DFT results

Al3Hf2W (R-3m, #166) (uniaxial strain ∥ [0001]: +3%, transverse dimensions constant) was studied in DFT-HSE06, where its calculated band gap equals 0.00 eV.

Within PBEsol+D3(BJ), CCsFO3Sr (P-6m2, #187) (+1.5% biaxial strain parallel to (11-20)) is found to have a calculated band gap of 4.40 eV.

GeHfO4 (I4_1/amd, #141) (at the lattice parameters of HfSiO4) was studied in DFT-HSE06, where its calculated band gap equals 6.99 eV.

Within HSE06+D3(BJ), As2OSeS (P1) (-2.4% biaxial strain in the (010) plane, other dimensions held) is found to have a calculated band gap of 1.11 eV.

Within r2SCAN+rVV10, GaNbO4 (Pnc2, #30) is found to have a calculated band gap of 3.61 eV.

Within PBEsol+DMFT, Co3Ge2In2 (Immm, #71) is found to have a calculated band gap of 0.00 eV.

BiF5N2 (Immm, #71) (under +3.6% shear between [010] and [100]) was studied in DFT (LDA), where its calculated band gap equals 2.48 eV.

Within rev-vdW-DF2, InTiPt6 (P4/mmm) is found to have a calculated band gap of 0.00 eV.

NaGeH3 (P21/m) was studied in SG4, where its calculated band gap equals 2.34 eV.

Within DFT-PBEsol, Mg3SSe2 (P3m1, #156) is found to have a calculated band gap of 2.60 eV.

Ga4HgP4Se (R3m, #160) (at the lattice parameters of HgGa4As4Se) was studied in DFT-r2SCAN, where its calculated band gap equals 0.63 eV.

Mg5SeTe4 (I-4m2, #119) (-3% biaxial strain parallel to (001)) was studied in DFT-PBEsol, where its calculated band gap equals 2.07 eV.

Within evGW0@PBEsol, AuBiCsRb (Ama2, #40) is found to have a calculated band gap of 1.54 eV.

Within LAK, GaPdPt2 (P4/mmm, #123) is found to have a calculated band gap of 0.00 eV.

Within DD-PBE0+SOC, Al2As3In2P (Pmm2, #25) is found to have a calculated band gap of 1.39 eV.

Al5PSb4 (R3m, #160) was studied in HSEsol, where its calculated band gap equals 0.90 eV.

CdS5Zn4 (R3m, #160) (under +3.6% shear between [0001] and [11-20]) was studied in optB86b-vdW, where its calculated band gap equals 1.49 eV. When CdS5Zn4 (alloy, F-43m) is measured, the band gap is 3.25 eV (film, 190 nm, optical absorption).

Within DFT-HSE06, rhombohedral BaBiO3 (+2.25% biaxial strain parallel to (11-20)) (remark: doubtful: the cells may differ in a second way, such as a distortion that only some of them made, so their differences needn't come from the stated change) is found to have a calculated band gap of 0.98 eV.

alpha-cristobalite O2Si (P4_12_12, #92) (ε_[001] = +3%, uniaxial) was studied in HSEsol, where its calculated band gap equals 7.35 eV. In the lab, unstrained O2Si (amorphous, fused silica) shows a band gap of 9.0 eV (298 K).

Within DFT-HSE06, SnSi7 (Pmm2) (on the lattice of GeSi7) is found to have a calculated band gap of 0.72 eV.

Se2Ta (R-3m, #166) was studied in HSEsol, where its calculated band gap equals 0.00 eV. Measurements on Se2Ta (P63/mmc) find a band gap of 0 eV (a metal, no gap).

Within GLLB-SC, MgO2Zn (R3m, #160) (-2% biaxial strain parallel to (0001)) is found to have a calculated band gap of 3.90 eV. Experiment gives Mg0.5Zn0.5O (alloy) a band gap of 4.5 eV (film, metastable solid solution).

Ag3HfNaS4 (P-43m, #215) (under +2.25% shear between [001] and [110]) was studied in HSE12s, where its calculated band gap equals 2.49 eV.

Within HSE12s+SOC, AlAuCuGa (Cmme, #67) (at the lattice parameters of IrCuGaAl) is found to have a calculated band gap of 0.00 eV.

Cu2Sn2As3Sb (C2) was studied in BEEF-vdW, where its calculated band gap equals 0.00 eV.

AgHfZn (P-6m2, #187) was studied in DFT-PBEsol, where its calculated band gap equals 0.00 eV.

FeGe2 (I4/mcm) (-2.4% uniaxial strain along [001], other dimensions held) was studied in PBEsol+SOC, where its calculated band gap equals 0.00 eV. Measurements on unstrained FeGe2 (I4/mcm) find a band gap of 0 eV (metallic, no gap).

Cu3Se3TaTe (R3m, #160) was studied in RS-DDH, where its calculated band gap equals 2.28 eV.

Within DFT-HSE06, Ba2CuN2 (I4/mmm, #139) (at the lattice parameters of Ca2CuN2) is found to have a calculated band gap of 0.00 eV.

CdHgSe4Zn2 (P3m1, #156) was studied in DFT-HSE06, where its calculated band gap equals 1.09 eV.

CsAu2RhCl6 (R-3) was studied in DFT-r2SCAN, where its calculated band gap equals 1.55 eV.

Within WC, wurtzite TeZn (P6_3mc, #186) (under +3.6% shear between [11-20] and [0001]) is found to have a calculated band gap of 1.23 eV. As measured, TeZn (P63mc) has a band gap of 2.3 eV (nanostructure, micro-photoluminescence of single nanowires at room temperature).